C5H3CoN8NaO2 (C2/c): theory against experiment

Volume. Calculations give 11.52 Å³/atom with r2SCAN+rVV10. In the lab it is 12.08 Å³/atom (293 K, diffraction).